DFT results

* pyrite-type MgTe2 in Pa-3, +1.5% biaxial strain in the (111) plane: DFT-PBEsol (remark: without LO-TO splitting) ω_max(Γ) 221 cm^-1
* TaNbIn2Se4 in P-6m2: MACE-MPA-0 (machine-learned potential) volume 24.3 Å^3/atom
* Co7Ir3 intermetallic in P3m1, no. 156: DFT-PBE calculated energy gap 0.00 eV
* cadmium sulfide in P6_3mc, no. 186: PBE0@PBE calculated energy gap 2.77 eV; vs experimental value: CdS (cubic, F-43m): band gap 2.48 eV
* Mn2GaAlPb2 intermetallic in P4mm, no. 99: SCAN net magnetization 1.20 μB per atom
* ruthenium cobalt platinum silicide (Ru2CoPtSi8) in P2/m, no. 10: DFT (LDA) average distance from the Pt site to its 8 nearest neighbors 2.494 Å
* strontium cobalt vanadium oxide (Sr3CoVO7) in Aea2, no. 41: PBE+U largest local magnetic moment (spin contribution) 2.890 μB
* manganese cadmium nitride (Mn2Cd2N) in Cmmm, no. 65: SCAN calculated energy gap 0.00 eV
* inverse spinel magnesium gallate in Imma, no. 74, -2.4% axial strain in the [010] direction: GLLB-SC average electron effective mass 0.32 m0
* Co3Sn2S2 in R-3m, -3% biaxial strain in the (11-20) plane: DFT (LDA) volume 14.2 Å^3/atom; vs experimental value: unstrained Co3Sn2S2 (R-3m): volume 15.54 Å³/atom (diffraction)
* titanium tungsten nickel silicide (Ti2WNiSi4) in Pm, no. 6: DFT-PBEsol volume 13.7 Å^3/atom
* SiGe5N8 in Pm, no. 6: DFT-PBEsol average electron effective mass 0.29 m0
* CoFe intermetallic in Cmmm, no. 65: revPBE net magnetization 2.17 μB per atom; vs experimental value: CoFe (phase not stated): saturation moment per atom 2.4 μB (293 K)
* HgMg7S6Se2 in Cm, no. 8: SevenNet-l3i5+D3(BJ) (machine-learned potential) (remark: without LO-TO splitting) ω_max(Γ) 381 cm^-1
* Sn2Ge2Se3Te in Pm, +1.12% shear strain between [010] and [001]: DFT (LDA) (remark: doubtful: the k-points may have missed a band edge, or a crossing of bands) calculated min. direct gap 0.612 eV
* tungsten diselenide, nanosheet, fixed WS2 cell: DFT-PBEsol valence band maximum below the vacuum level 5.01 eV